Simulation summary

DFT-r2SCAN run on Ru2SbP (Pmn21) finished: calculated band gap = 0.0 eV
DFT-r2SCAN run on V₄CrC₄ (I4/m) finished: shear modulus = 169 GPa, Young's modulus = 404 GPa
DFT-r2SCAN run on Mo₃Mn₃B₈ (Pmm2) finished: energy of formation = -0.4 eV/atom
r²SCAN+rVV10 run on PdPtAg₂Cd₄ (P4mm) finished: bulk modulus = 116 GPa
DFT-HSE06 run on CsI (P-6m2) finished: calculated band gap = 4.6 eV; vs expt.: CsI (Pm-3m): band gap = 6.14 eV (9 K, three-photon spectroscopy)
DFT-PBE run on OsSb2 (Pa-3) finished: net moment = 0.0 μB/atom
DFT-r2SCAN run on hexagonal delafossite copper scandium oxide finished: net moment = 0.0 μB/atom
DFT-HSE06 run on RbOH (rubidium hydroxide) (P4mm) finished: calculated band gap = 5.6 eV